First-principles data

tetragonal monostrontium ruthenate (space group I4/mcm) by HSE06 -> maximum spin magnetic moment on a single atom 1.267 Bohr magnetons [expt.: SrRuO3 (perovskite, Pnma): ordered moment 1.4 μB (for Ru, neutron diffraction)]
GdCuO₂(112̄0) slab (space group R3̄m), film 5.4 angstroms in thickness by PBEsol+SOC -> maximum spin magnetic moment on a single atom 6.714 Bohr magnetons, maximum absolute local orbital moment 0.042 Bohr magnetons
Fe₂Co(112̄0) slab (space group P6̄m2), film 3.6 angstroms in thickness by PBEsol -> maximum spin magnetic moment on a single atom 2.905 Bohr magnetons
hexagonal gadolinium oxysulphide(101̄1) slab, film 5.9 angstroms in thickness by HSE06 -> maximum spin magnetic moment on a single atom 6.925 Bohr magnetons
Rb₃CrO₈ (space group I4̄2m) by PBEsol -> maximum spin magnetic moment on a single atom 0.985 Bohr magnetons
Cs5HBr4 (space group Fmmm), S substituting for Br (site 2 of 2), 1 in 12 by HSE06 -> maximum spin magnetic moment on a single atom 0.751 Bohr magnetons
GdCu4In (space group F-43m) by PBEsol (remark: doubtful) -> maximum spin magnetic moment on a single atom 6.788 Bohr magnetons [expt.: ordered moment 6.9 μB (for Gd, 2 K, hot-neutron powder diffraction)]
SrNi2ZnF8 (space group Cmmm) by PBEsol -> maximum spin magnetic moment on a single atom 1.676 Bohr magnetons
BaMnAs2O8 (space group C2/m), (100) surface, 8.1 Å film by r2SCAN (remark: not the ground state) -> maximum spin magnetic moment on a single atom 2.231 Bohr magnetons
CuB4O7 (space group Cmcm) by r2SCAN+D3(BJ)-ATM -> maximum spin magnetic moment on a single atom 0.734 Bohr magnetons
GdMnSb₂O₈ (space group P2) by HISS -> maximum spin magnetic moment on a single atom 6.903 Bohr magnetons
HfTiBr6 (space group P-31m) by LDA (remark: doubtful) -> maximum spin magnetic moment on a single atom 0.348 Bohr magnetons